Crystal & Space group & Case & Theory & Remark & Result & expt. \\
\hline
rock-salt lithium iodide & - & - & HSE06@PBE & - & calculated energy band gap 5.2 eV & band gap = 6.0 eV \\
Ge2Au2Te5 & P-3m1 & in the unit cell of Ge2Sc2Te5 & r2SCAN meta-GGA & - & mean density of states in a window of roughly ±0.2 eV centred on EF 0.569 states/eV per atom & - \\
Ge3SiO8 & P2/m & - & GGA-PBE & - & calculated minimum direct energy gap 1.773 eV & - \\
Ti-W-Cu compound TiWCu6 & Pmm2 & - & PET-OMAD-S (machine-learned potential) & - & atomic volume 12 Å3/atom & - \\
lead mercury selenide PbHgSe2 & R3m & - & HSE06@PBE & - & calculated minimum direct energy gap 1.106 eV & - \\
zinc indium aluminum oxide Zn2InAl3O8 & Cm & biaxial ε∥ = -3%, (010) plane & SevenNet-0 (machine-learned potential) & - & strain energy 16.09 meV atom⁻¹; half-trace of the in-plane stress tensor (compression negative) -7.839 GPa & - \\
orthorhombic tridymite (silica) & C2221 & biaxial ε∥ = +0.75%, (001) plane & non-SCC DFTB (tight binding) & - & atomic volume 14 Å3/atom & unstrained SiO2 (C2221): volume = 15.08 Å³/atom (diffraction) \\
GeSiO4 & I41md & +1.5% uniaxial strain along [001] & GGA-PBEsol & - & lattice constant a 6.066 Å; unit cell dimension c 5.660 Å; calculated density 5.253 g cm⁻³; average nearest-neighbor distance 1.801 Å; minimum distance from O to its nearest neighbors 1.779 Å; maximum distance from O to its first-shell neighbors 1.896 Å & - \\
fluorite calcium fluoride & - & biaxial ε∥ = -1%, (001) plane & GGA-PBE & - & calculated density 3.136 g cm⁻³; average nearest-neighbor distance 2.377 Å; minimum distance from F to its nearest neighbors 2.377 Å; maximum distance from F to its first-shell neighbors 2.377 Å; strain perpendicular to the (001) plane 0.546 % & unstrained CaF2 (CaF2 type, Fm-3m): density = 3.18 g/cm³ \\
NbWS2Se2 & P-6m2 & +2% biaxial strain in the (0001) plane & GFN1-xTB (tight binding) & - & calculated energy band gap 0.0 eV & - \\
indium gallium telluride InGa3Te4 & P3m1 & - & r2SCAN+rVV10+SOC & - & atomic volume 32 Å3/atom & - \\
niobium ditelluride & R3m & - & PBE+D3(BJ) & - & mean density of states in a window of roughly ±0.2 eV centred on EF 0.901 states/eV per atom; mean Fermi velocity ⟨vF⟩ 2.526 10⁵ m/s; ħω_p (directional average) 2.660 eV; ħω_p,ab 3.206 eV; c-axis unscreened plasma energy 0.815 eV; (ρλ)_avg over directions 19.57 10⁻¹⁶ Ω m² & - \\
Sn2GeSiO8 & P2/m & (001) plane strained biaxially by +2.25%, remaining dimensions unchanged & r2SCAN+D3(BJ) & - & hole conductivity effective mass (directional harmonic mean) 1.597 m₀ & - \\
W-Mo-Co compound WMoCo6 & P-6m2 & biaxial ε∥ = +0.5%, (0001) plane & EAM (force field) & - & atomic volume 12 Å3/atom & - \\
ZrMoS4 & Cm & - & GFN1-xTB (tight binding) & doubtful: it relaxed to a cell whose proportions differ from the given one's by over 8% & B0 50 GPa & - \\
tin bismuth indium telluride SnBiInTe4 & - & two-dimensional crystal, under an in-plane biaxial strain of +1.5% & GGA-PBEsol & - & effective mass of electrons 0.25 m₀ & - \\
indium gallium aluminum nitride InGa3Al2N6 & Cm & biaxial ε∥ = -1%, (001) plane & mBJ & - & effective mass of electrons 0.28 m₀ & - \\
La-Co compound La7Co3 & P63mc & - & MACE-MPA-0 (machine-learned potential) & - & G_VRH 14.83 GPa; VRH Young's modulus 39.84 GPa; second-order elastic constant C11 63.69 GPa; second-order elastic constant C12 33.85 GPa; second-order elastic constant C13 31.37 GPa; second-order elastic constant C33 61.23 GPa & - \\
Al5Sb3Bi2 & R3m & - & GGA-PBE & - & hole conductivity effective mass (directional harmonic mean) 0.066 m₀ & - \\
GaAlNAs & P3m1 & on the lattice of GaAlNP & MACE-MPA-0 (machine-learned potential) & - & min. optical phonon freq. at Γ (imag. as negative) 130.3 cm-1 & - \\
Ba2Pt5Pd5 & Cmmm & -2.25% biaxial strain in the (001) plane & GGA-PBEsol & - & atomic volume 18 Å3/atom & - \\
tungsten molybdenum oxide W3MoO12 & Pmm2 & +2.4% [010] uniaxial strain, lateral dimensions fixed & PET-OMAD-S (machine-learned potential) & - & strain energy 7.790 meV atom⁻¹; uniaxial stress σ (positive in tension) 7.432 GPa & - \\
BTO & Pm & biaxial ε∥ = +1%, (001) plane & GGA-PBE & - & atomic volume 13 Å3/atom & unstrained BaTiO3 (R3m): volume = 12.83 Å³/atom (diffraction) \\
hafnium zirconium nitride Hf4ZrN5 & R-3m & biaxial ε∥ = -1.5%, (0001) plane & GGA-PBEsol & - & atomic volume 11 Å3/atom & - \\